Ba3Sr4O7 (space group Immm) by HSE06 -> computed band gap 3.9 eV
Cu₂Ga₂SeS₃ (space group C2) by r2SCAN -> density 4.74 g/cm^3, ΔE vs. competing phases 5 meV atom⁻¹, cohesive energy (E_coh) 3.78 eV per atom
NaPb₄S₅(1 0 5) slab (space group Immm) by r²SCAN+rVV10 -> work function 4.9 eV
U₃Ru₄P₄ (space group Immm) by r2SCAN -> maximum local magnetic moment 1.97 μ_B, volume magnetization μ0M 0.00 T, absolute DOS spin polarization at EF 0.00 %, ferromagnetic stabilization energy relative to the lowest competing magnetic order -31 meV per magnetic atom
CuHgTeI (space group Pmma) by r2SCAN -> E_f -0.2 eV per atom
Ba4Ag4Si2Te9 (space group Pbam) by HSE06 -> computed band gap 1.0 eV
KCuZnTe2 (space group I-4m2) by r²SCAN+rVV10 with independent particles and HSE06's gap -> difference in optical absorption threshold between polarizations 0.06 eV, high-frequency dielectric constant ε∞ in the independent-particle approximation 6.78, photovoltaic efficiency limit for an absorber thickness of 500 nm 13.3 %, α at λ = 589 nm 0.44 per μm
K2Cu3Ge5O14 (space group P-1) by HSE06 -> HSE06 maximum zone-center phonon frequency without the non-analytical term correction 909 cm^-1
Li2Sr3Bi3 (space group Cmcm) by r²SCAN+rVV10 (remark: the magnetic order is undecided) -> maximum local magnetic moment 0.08 μ_B, volume magnetization μ0M 0.04 T, absolute DOS spin polarization at EF 4 %
Sc₂O₃ (space group R3̄c) by r2SCAN -> average volume per atom 12 A^3/atom [experiment: Sc2O3 (Ia-3): volume = 11.89 Å³/atom (296 K, diffraction)]
Cu₃MgFe₂O₈ (space group C2/m) by r²SCANh -> computed band gap 0.3 eV
Li₂Cd₅ (space group C2/c) by r2SCAN -> total magnetic moment per atom 0.0 Bohr magnetons per atom